DFT results

Q: What does WC give for hexagonal Nb-Cu compound Nb₂Cu (P6₃/mmc) (pressurized to 20 GPa)?
A: The DOS near EF (about ±0.2 eV) is 0.843 states/eV per atom.

Q: What does rigid-ion Morse (force field) give for SnO2 (Fd-3m)?
A: The average volume per atom is 15.1 Å³/atom.
In the lab, SnO2 (P42/mnm) shows a volume of 11.92 Å³/atom (diffraction).

Q: What does GGA-PBEsol give for rhombohedral Co-Zn compound Co₃Zn₄ (R3̄m) (remark: doubtful: the cells may differ in a second way, such as a distortion that only some of them made, so their differences needn't come from the stated change)?
A: The c33 is 261.7 GPa and the c44 is 30.54 GPa.

Q: What does rev-vdW-DF2 give for monoclinic MnS₅F (C2)?
A: The lattice parameter a is 5.384 Å, the unit-cell parameter b is 14.53 Å, the unit cell dimension c is 4.214 Å, the D_calc is 2.849 g/cm^3, the average nearest-neighbor distance is 2.040 Å and the conventional-cell β is 124.1 deg.

Q: What does MS0 give for orthorhombic MoSnSe₄ (molybdenum tin selenide) (Imm2)?
A: The DOS near EF (about ±0.2 eV) is 0.260 states/eV per atom, the spin polarization around the Fermi energy is 61.53 % and the highest spin moment of any atom is 1.427 μB.

Q: What does optB88-vdW give for monoclinic Ti₂Al₂C₃ (titanium aluminum carbide) (C2/m) (applied [001]–[010] shear of +6.75%)?
A: The calculated bandgap is 0.00 eV.

Q: What does MACE-MPA-0 (machine-learned potential) give for orthorhombic Mn-Fe-Al compound MnFe₆Al₅ (Cmmm) ((001) in-plane biaxial strain of -3%, no out-of-plane cell relaxation)?
A: The E_strained − E_unstrained is 23.41 meV atom⁻¹ and the half-trace of the in-plane stress tensor (compression negative) is -11.81 GPa.

Q: What does DFT-LDA give for Ca2Sc3S6 (C2/m) (remark: doubtful: it includes the strain energy of another functional's geometry)?
A: The ΔEf is -2.19 eV atom⁻¹.

Q: What does r²SCAN+rVV10 give for trigonal Pt-Ni-Co-Al compound Pt₂NiCoAl₆ (P3m1)?
A: The ΔEf is -0.75 eV atom⁻¹.

Task: estimate the PET-OMat-S (machine-learned potential) result for tetragonal BaSrZn₂Cl₈ (barium strontium zinc chloride) (I4̄).
Answer: bulk modulus 30 GPa

Task: estimate the GGA-PBEsol result for tetragonal Nb-Mn-Ag compound Nb₃Mn₂Ag (P4/mmm).
Answer: minimum optical phonon frequency ω_min at the Γ point (imaginary modes negative) 75.89 1/cm

Task: estimate the PET-OMat-S (machine-learned potential) result for C15 HfMo₂.
Answer: minimum optical phonon frequency ω_min at the Γ point (imaginary modes negative) 136.8 1/cm